Calculated properties

At the r2SCAN+D3(BJ) level, Si4GeC3 in P-43m (-1.6% biaxial strain in the (001) plane) shows an average volume per atom of 12 Å³ per atom.
At the EAM (force field) level, tetragonal TiWCu in P4/nmm shows an average volume per atom of 15 Å³ per atom.
At the DFT-r2SCAN level, TiNbCuAl3 in R3m shows an average volume per atom of 15 Å³ per atom.
According to DFT-PBEsol, rhombohedral ordered Mg0.2Cd0.2Zn0.6S in R3m ((0001)-plane biaxial strain: +1%) has an average volume per atom of 21 Å³ per atom.
According to DFT-r2SCAN, triclinic ordered Cd0.5Zn0.5GeSb0.5P1.5 in P1 (under an applied pressure of 8 GPa) has an average volume per atom of 21 Å³ per atom.
At the rVV10 level, trigonal TeAsCl in P3m1 shows an average volume per atom of 27 Å³ per atom.
At the SevenNet-0+D3(BJ) (machine-learned potential) level, rhombohedral BaGa2B2O7 in R32 shows an average volume per atom of 16 Å³ per atom. In experiments on BaGa2B2O7 (Cmcm), the volume is 12.36 Å³/atom (diffraction).
At the r2SCAN+D3(BJ) level, triclinic TlHSe in P-1 shows an average volume per atom of 26 Å³ per atom.
At the PET-OMAD-S+D3(BJ) (machine-learned potential) level, monoclinic ScAsSe3 in P2_1/m shows an average volume per atom of 22 Å³ per atom.
At the DFT-HSE06 level, PbGe3C2 in P3m1 (at 5 GPa) shows an average volume per atom of 17 Å³ per atom.
At the DFT-PBEsol level, Ta5Ru in P4/mmm shows an average volume per atom of 17 Å³ per atom.
According to MACE-MPA-0 (machine-learned potential), monoclinic Ag2PbBr4 in C2/m ((010)-plane biaxial strain: +0.75%) has an average volume per atom of 35 Å³ per atom.
At the DFT-HSE06 level, In2AlP2Sb in P3m1 shows an average volume per atom of 27 Å³ per atom.
According to HSE03, cubic MnFe7 in Fm-3m has an average volume per atom of 13 Å³ per atom.
According to r2SCAN+D3(BJ), H2Sb2ZrO6 in P-3m1 has an average volume per atom of 15 Å³ per atom.
At the DFT-HSE06 level, tetragonal Co2NiGa3 in P4/mmm shows an average volume per atom of 12 Å³ per atom.
According to DFT (LDA), cubic RhNiP in F-43m has an average volume per atom of 12 Å³ per atom.
According to r2SCAN+D4, 6H-SiC ((10-10)-plane biaxial strain: -1%) has an average volume per atom of 10 Å³ per atom. As measured, unstrained SiC (6-layer polytype, P63mc) has a volume of 10.36 Å³/atom (diffraction).
According to DFT-r2SCAN, monoclinic Ca2TaN3 in C2/c has an average volume per atom of 15 Å³ per atom.
At the optB88-vdW level, cubic MgO2 shows an average volume per atom of 10 Å³ per atom.
According to OFR2, TaW4 in R-3m (-1% biaxial strain in the (11-20) plane) has an average volume per atom of 16 Å³ per atom.
At the SevenNet-l3i5 (machine-learned potential) level, MnPdCuGe2 in I-4m2 shows an average volume per atom of 16 Å³ per atom.
According to DFT-r2SCAN, tetragonal Cu2ZnGeTe4 in I-42m (under uniaxial strain of +0.75% in the [100] direction) has an average volume per atom of 27 Å³ per atom.
At the DFT-PBEsol level, rhombohedral ordered Ga0.75Al0.25P0.5Sb0.5 in R3m (under uniaxial strain of -2.4% in the [11-20] direction) shows an average volume per atom of 24 Å³ per atom.